Simulation summary

In experiments on BiSCl (Pnma), the volume is 25.33 Å³/atom (diffraction). When demicheleite-(Cl) (BiSCl) (Pnma) is calculated with PET-OMAD-S+D3(BJ) (machine-learned potential), the V/N is 23.6 A^3/atom.

We ran GFN1-xTB (tight binding) on In3GaN4 (P-43m) (+2.4% biaxial strain in the (110) plane) and found that its V/N is 16.5 A^3/atom.

We ran PET-OMat-S (machine-learned potential) on tetragonal CoPt2Fe6Mn (P4mm, no. 99) and found that its V/N is 12.4 A^3/atom.

We ran LAK on TiVGe2 (R-3m) and found that its V/N is 16.9 A^3/atom.

We ran MACE-MPA-0 (machine-learned potential) on orthorhombic FeLiNO4 (Pnma, no. 62) (remark: not the ground state) and found that its V/N is 9.7 A^3/atom.

We ran PBEsol on monoclinic NiCo3Si8 (C2/m, no. 12) (-1.2% uniaxial strain along [001]) and found that its V/N is 12.5 A^3/atom.

When monoclinic SnFe3Mo3Ge (Pm, no. 6) is calculated with PBE, the V/N is 14.8 A^3/atom.

As measured, ZrO2 (P21/c) has a volume of 11.88 Å³/atom (diffraction). We ran PBEsol on ZrO2 (Pbcn) and found that its V/N is 12.2 A^3/atom.

When double perovskite BiCuCs2Cl6 (Fm-3m, no. 225) (at 2 GPa) is calculated with SevenNet-l3i5 (machine-learned potential), the V/N is 28.1 A^3/atom.

We ran PBE on MnFe4Co2Ni3 (P4mm) and found that its V/N is 11.1 A^3/atom.

Experimentally, unstrained WO3 (P21/c) has a volume of 13.24 Å³/atom (diffraction). We ran PBE on cubic WO3 (Pm-3m, no. 221) (+2.4% uniaxial strain along [111]) and found that its V/N is 14.1 A^3/atom.

When orthorhombic HfZr2N3 (Immm, no. 71) is calculated with PBE, the V/N is 12.0 A^3/atom.

In experiments on unstrained ZnGeP2 (I-42d), the volume is 20.05 Å³/atom (diffraction). We ran optB88-vdW on chalcopyrite ZnGeP2 (+1.5% uniaxial strain along [001]) and found that its V/N is 20.9 A^3/atom.

When KNbSe3 (R3m) (at 1.5 GPa) is calculated with PBE, the V/N is 27.1 A^3/atom.

As measured, unstrained CuF2 (P21/c) has a volume of 11.45 Å³/atom (diffraction). When monoclinic CuF2 (P2_1/c, no. 14) (-3% uniaxial strain along [001]) is calculated with PBE (remark: not the ground state), the V/N is 12.0 A^3/atom.

When InGaO3 (P63/mmc) at ambient pressure is measured, the volume is 11.42 Å³/atom (diffraction). When InGaO3 (I4/mcm) (at 3 GPa) is calculated with PBEsol, the V/N is 10.6 A^3/atom.

We ran MACE-MPA-0 (machine-learned potential) on orthorhombic Mo2W (Fmmm, no. 69) (-1% uniaxial strain along [010]) and found that its V/N is 15.8 A^3/atom.

Experimentally, GaP (F-43m) has a volume of 20.24 Å³/atom (diffraction). When 3C-GaP is calculated with r2SCAN+D3(BJ), the V/N is 20.3 A^3/atom.

We ran r²SCAN on cubic NiMn3 (Pm-3m, no. 221) (remark: doubtful) and found that its V/N is 10.3 A^3/atom.

When orthorhombic VTa (Cmmm, no. 65) is calculated with PBEsol, the V/N is 15.5 A^3/atom.

We ran rigid-ion Morse (force field) on tetragonal ordered SrZr0.5Ti0.5O3 (P4/mmm, no. 123) (P4/mmm order with 67% unlike pairs) and found that its V/N is 13.2 A^3/atom.

As measured, NbN (P-6m2) has a volume of 10.44 Å³/atom (diffraction). When WC-type NbN (P-6m2, no. 187) is calculated with PBEsol, the V/N is 10.6 A^3/atom.

As measured, RhMn (Pm-3m) has a volume of 14.10 Å³/atom (diffraction). We ran MACE-MPA-0 (machine-learned potential) on B2 RhMn and found that its V/N is 14.2 A^3/atom.

Experiment gives WP2 (Cmc21) a volume of 14.64 Å³/atom (diffraction). When WP2 (I4/mmm) is calculated with PBE+D3(BJ), the V/N is 13.3 A^3/atom.